Computed values

GaAl2In3P3Sb3 in Pmm2 / TM / E_f: -0.14 eV atom⁻¹
WMoSi₂ (tungsten molybdenum silicide) in P4mm, #99 / MS-PBEl (remark: doubtful: it includes the strain energy of another functional's geometry) / E_f: -0.28 eV atom⁻¹
Ca₂Ti₂SnO₈ (calcium titanium tin oxide) in C2/m, #12 / PBEsol / E_f: -2.90 eV atom⁻¹
distorted perovskite SrHfS₃ / rVV10 (remark: doubtful: it includes the strain energy of another functional's geometry) / E_f: -2.00 eV atom⁻¹
Gd2S3-type Sc₂O₃ / LDA (remark: doubtful: it includes the strain energy of another functional's geometry) / E_f: -3.83 eV atom⁻¹ [expt.: Sc2O3 (Ia-3): formation enthalpy = -1908 kJ/mol (298 K, Kubaschewski thermochemical tables)]
Sc₃Ga₄AlAs₈ (scandium gallium aluminum arsenide) in Pm, #6 / PBEsol / E_f: -0.45 eV atom⁻¹
Mg₂La₃Cd intermetallic in Amm2, #38 / PBEsol / E_f: -0.11 eV atom⁻¹
Nb₆AlSn intermetallic in Pm3̄, #200 / OFR2 / E_f: -0.20 eV atom⁻¹
Ca₂LaYGa₄Si₃Ge in Cm, #8 / HSE06 / E_f: -0.59 eV atom⁻¹
KNi₂Sb₂P₂ in Immm, #71 / r2SCAN / E_f: -0.30 eV atom⁻¹
Li₄Ba₂As₃P in Amm2, #38 / PBEsol / E_f: -0.86 eV atom⁻¹
IrNi5Zn4 in P4/mmm / r2SCAN / E_f: -0.18 eV atom⁻¹
MgYPt₂ intermetallic in Fm3̄m, #225 / r2SCAN+SOC / E_f: -1.02 eV atom⁻¹
Y₈PtP₃Te₄ in R3̄m, #166 / vdW-DF3-opt1 (remark: doubtful: it includes the strain energy of another functional's geometry) / E_f: -1.54 eV atom⁻¹
La₂Pd₆Zn intermetallic in P3̄m1, #164 / PET-OMAD-S (machine-learned potential) / E_f: -0.69 eV atom⁻¹
NbCu₂ intermetallic in P6₃/mmc, #194 / PET-MAD-S 1.6 (machine-learned potential) / E_f: 0.04 eV atom⁻¹